Calculated properties

According to PBE, Cs2PtAuO6 (space group Fm-3m) (at the lattice parameters of Cs2PtAuF6) has an average nearest-neighbor distance ⟨dNN⟩ of 2.275 Å and a first-shell ⟨d⟩ at the O site of 1.932 Å.
At the revPBE level, Al2NP (space group P3m1) (-2.25% (10-10) biaxial strain) shows a theoretical band gap of 0.00 eV.
At the LDA level, In3P2As (space group P3m1) shows a density ρ of 5.210 g/cm³, an average nearest-neighbor distance ⟨dNN⟩ of 2.536 Å, a lattice constant a of 4.166 Å, a unit-cell edge length c of 10.21 Å and an average nearest-neighbor distance at the 4-coordinate In site of 2.552 Å.
According to TPSS, AgInS2 (space group Pmn21) has a theoretical band gap of 0.00 eV. As measured, AgInS2 (phase not stated) has a band gap of 1.9 eV (300 K, thermal gap).
According to r2SCAN+rVV10, bcc Mo has a K0 of 279 GPa. Experimentally, it has a bulk modulus of 261 GPa (bcc).
At the r2SCAN level, Hf3Ge3Si6N16 (space group P1) shows a reciprocal of the direction-averaged inverse hole effective mass of 2.226 m₀.
According to PBEsol, Cd2BeSe3 (space group P3m1) (remark: doubtful) has a static k value of 10.8.
At the PBEsol level, InGaAlAs3 (space group P3m1) shows a lattice constant a of 4.096 Å, a unit-cell edge length c of 20.30 Å, a density ρ of 4.912 g/cm³ and an average nearest-neighbor distance ⟨dNN⟩ of 2.497 Å.
According to GW (G0W0@PBE), SnO2 (space group P3121) has a theoretical minimum direct energy gap of 3.331 eV. In experiments on SnO2 (P42/mnm), the band gap is 3.5 eV (n-type electrode).
At the LAK level, Ag2NiSn (space group F-43m) (ε_[001] = -0.5%, uniaxial) shows a near-Fermi-level density of states (DOS, window half-width ≈ 0.2 eV) of 0.377 states/eV per atom and a mean Fermi speed of 8.927 10⁵ m/s.
According to GLLB-SC, TiO2 (space group P6222) has a theoretical band gap of 5.72 eV. In experiments on TiO2 (phase not stated), the band gap is 3.2 eV (pure).
According to r2SCAN, InGaS3 (space group R3c) (+1.5% (0001) biaxial strain) has a minimum optical phonon frequency ω_min at the Γ point (imaginary modes negative) of 60.62 1/cm.
According to LDA, 4H-SiC (ε_biax = +3.6% in the (0001) plane, all other strains zero) has a mean clamped-ion dielectric constant of 7.365. Measurements on unstrained SiC (4-layer polytype, P63mc) find an electronic permittivity of 6.78 (along c, fit to measured refractive indices).
According to PBE, SrAl2ZrO6 (space group R32) (at p = 6 GPa) has a relative volume change of -3.237 %.
At the PBE level, Pb2ZrSnO6 (space group Pmm2) shows a density ρ of 8.168 g/cm³, an average nearest-neighbor distance ⟨dNN⟩ of 2.126 Å, a lattice constant a of 4.177 Å, a unit-cell edge length b of 5.864 Å, a unit-cell edge length c of 5.978 Å and an average nearest-neighbor distance at the 6-coordinate Sn site of 2.094 Å.
At the r2SCAN level, fcc Co shows an elastic constant C12 of 175.0 GPa, an elastic constant C44 of 170.8 GPa, a largest atomic spin magnetic moment of 1.958 μ_B, a Poisson's ratio (Voigt–Reuss–Hill average) of 0.280, a longitudinal acoustic velocity (polycrystalline average) of 6.313 km/s and a shear sound speed (polycrystalline) of 3.492 km/s. Experimentally, it has a C12 of 160 GPa (298 K), a C44 of 92 GPa (298 K) and a Poisson's ratio of 0.337 (β (fcc), 298 K). Experimentally, Co (P63/mmc) has a transverse speed of sound of 3000 m/s. Experimentally, Co (cubic close-packed (fcc), nanocrystalline, Fm-3m) has an ordered moment of 1.8 μB (film, 21.6 nm, for Co, 300 K, SQUID magnetometry). Experimentally, Co (hcp, P63/mmc) has a longitudinal speed of sound of 5730 m/s (293 K).
At the PBE level, L12 ScGa3 (space group Pm-3m) (at the lattice parameters of ScAl3) shows a near-Fermi-level density of states (DOS, window half-width ≈ 0.2 eV) of 0.463 states/eV per atom, a mean Fermi speed of 5.949 10⁵ m/s, a directionally averaged bare plasma frequency of 6.960 eV and an orientationally averaged ρλ figure of merit of 8.785 10⁻¹⁶ Ω m².
At the PBEsol level, Cs2TiF6 (space group P-3m1) (+1.5% (0001) biaxial strain) shows a static k value of 9.3.
According to PET-OMat-S (machine-learned potential), IrCoNiAl3 (space group P4mm) has an elastic constant C44 of 121.6 GPa, a Poisson's ratio (Voigt–Reuss–Hill average) of 0.281, a longitudinal acoustic velocity (polycrystalline average) of 5.958 km/s, a shear sound speed (polycrystalline) of 3.285 km/s and a Debye temperature derived from elastic moduli of 469.7 K.
According to PBE, MnCoPd3Fe3 (space group Pmm2) has a net magnetization of 1.88 μB/atom.
According to PET-MAD-S 1.6 (machine-learned potential), CuPt-type GaAs0.5Sb0.5 (ε_[0001] = -0.5%, uniaxial) has an atomic volume of 25.8 Å3/atom.
According to PBE, In4N3F3 (space group C2) (remark: doubtful: it includes the strain energy of another functional's geometry) has an E_f of -0.83 eV/atom.
At the LDA level, Ag6InSn (space group P4/mmm) (remark: doubtful: it includes the strain energy of another functional's geometry) shows an E_f of 0.02 eV/atom.
According to LDA, Bi4SbO4I (space group C2/m) has an E_f of -0.90 eV/atom.